Calculated properties

HSE06 with spin-orbit coupling where it matters, averaged at 300 K, over all directions gives Ag<sub>2</sub>TeS<sub>3</sub> in Cc, monoclinic (carriers: holes) a mean hole mass in HSE06 of 1.17 mₑ.
DFT-r2SCAN predicts that Mg<sub>4</sub>ZnO<sub>5</sub> (magnesium zinc oxide) in I4/m, tetragonal has a bulk modulus of 172 GPa.
DFT-r2SCAN predicts that the (111) surface plane of half-Heusler SnPdTi in F-43m, cubic has a surface energy of 1.63 J/m2.
DFT-HSE06 gives ZnIn<sub>2</sub>SnO<sub>6</sub> (zinc indium tin oxide) in R3, rhombohedral a computed band gap of 3.00 eV.
DFT-r2SCAN predicts that AcTaO<sub>4</sub> (actinium tantalum oxide) in I4<sub>1</sub>/a, tetragonal has a formation energy of -3.51 eV/atom.
DFT-r2SCAN predicts that the (110) surface plane of Cu<sub>3</sub>Mo<sub>2</sub>O<sub>9</sub> (copper molybdenum oxide) in P-1, triclinic has a surface energy of 0.44 J/m2.
r2SCAN+rVV10 gives Cd<sub>2</sub>SnSe<sub>4</sub> (cadmium tin selenide) in I-4, tetragonal a volume of 28.2 Å³/atom.
In experiments on BiO2 (C2/c), the volume is 13.98 Å³/atom (diffraction). r2SCAN+rVV10 gives BiO<sub>2</sub> (bismuth oxide) in C2/c, monoclinic a volume of 14.0 Å³/atom.
spin-polarised G₀W₀@r2SCAN gives MgMo<sub>2</sub>O<sub>4</sub> (magnesium molybdenum oxide) in Fd-3m, cubic (start: r²SCAN) a margin from the conduction edge up to the lowest empty d level by G0W0 from r2SCAN of 0.00 eV.
DFT-r2SCAN gives the (100) surface plane of Pr<sub>4</sub>CuS<sub>3</sub> (praseodymium copper sulfide) in I4/mmm, tetragonal a work function of 2.79 eV.
DFT-r2SCAN gives the (100) surface plane of Ti<sub>6</sub>PtGa intermetallic in Pm-3, cubic a surface energy of 2.00 J/m2.
PBEsol+DMFT at 600 K with a fixed double counting, paramagnetic gives Ca<sub>5</sub>Cu<sub>6</sub>O<sub>12</sub> (calcium copper oxide) in P2/c, monoclinic (double counting: fixed, bands: pbesol, kelvin: 600) a paramagnet's gap by DMFT of 0.0 eV, a paramagnet's largest lasting local moment along one axis by DMFT of 0.75 μB and a largest instantaneous local moment along one axis by DMFT of 0.894 μB.
DFT-r2SCAN gives the (110) surface of Fe14CoSi in Cmmm a surface energy of 2.53 J/m2.
In the lab, AgGa0.5In0.5Te2 (alloy, I-42d) shows a band gap of 1.14 eV (film, optical absorption) and a band gap of 1.16 eV (film, 295 K, optical absorption edge). DFT-HSE06 gives Ag<sub>2</sub>InGaTe<sub>4</sub> (silver indium gallium telluride) in I-4, tetragonal a computed least direct gap of 1.08 eV and a computed band gap with spin-orbit coupling of 0.85 eV.
derived from r2SCAN and from the RPA on formation and cohesion (on r2SCAN's orbitals) gives Y<sub>3</sub>HfN<sub>4</sub> (yttrium hafnium nitride) in Cmmm, orthorhombic a disagreement between the RPA's formation energy and the functional's of 0.07 eV per atom.
DFT-r2SCAN predicts that K4CdP2 in R-3m has a computed band gap of 1.17 eV.
DFT-r2SCAN predicts that Fe<sub>8</sub>Al intermetallic in R-3, rhombohedral has a magnetic moment of 2.25 μB/atom.
Experimentally, V2NaO5 (Pmmn) has an optical gap of 0.9 eV (single crystal, 300 K, ellipsometry). r2SCAN+U gives alpha′-V<sub>2</sub>NaO<sub>5</sub> a computed band gap of 0.91 eV.
DFT-r2SCAN predicts that Fe<sub>3</sub>CoGa intermetallic in R-3m, rhombohedral has a shear modulus of 75 GPa and a Young's modulus of 197 GPa.
DFT-r2SCAN predicts that the (100) surface of CaCu3Ti4O12 in Im-3 has a surface energy of 1.12 J/m2.
DFT-r2SCAN predicts that Mo<sub>3</sub>Ag<sub>2</sub>Te<sub>3</sub>O<sub>16</sub> in C2, monoclinic has a formation energy of -1.47 eV/atom.
In the lab, ZnS (phase not stated) shows a density of 4.11 g/cm³ and a cohesive energy of 143.4 kcal/mol. DFT-r2SCAN predicts that 8H-ZnS has a density of 4.13 g/cm³, an energy above competing phases of -599 meV/atom and a cohesive energy of 3.19 eV/atom.
DFT-r2SCAN predicts that the (20-1) surface plane of BaPd<sub>3</sub>P<sub>2</sub> (barium palladium phosphide) in C2/m, monoclinic has a work function of 3.33 eV.
diffusion Monte Carlo on cohesion (with LDA's fixed nodes, against r2SCAN) predicts that AlSiCN in Pmc2<sub>1</sub>, orthorhombic has a correction by diffusion Monte Carlo to the cohesive energy of 0.03 eV per atom.